In4Ba5Te4S7 (Imm2, #44); PBE0; calculated E_gap 2.7 eV; vs experimental value: band gap 2.13 eV (optical absorption edge)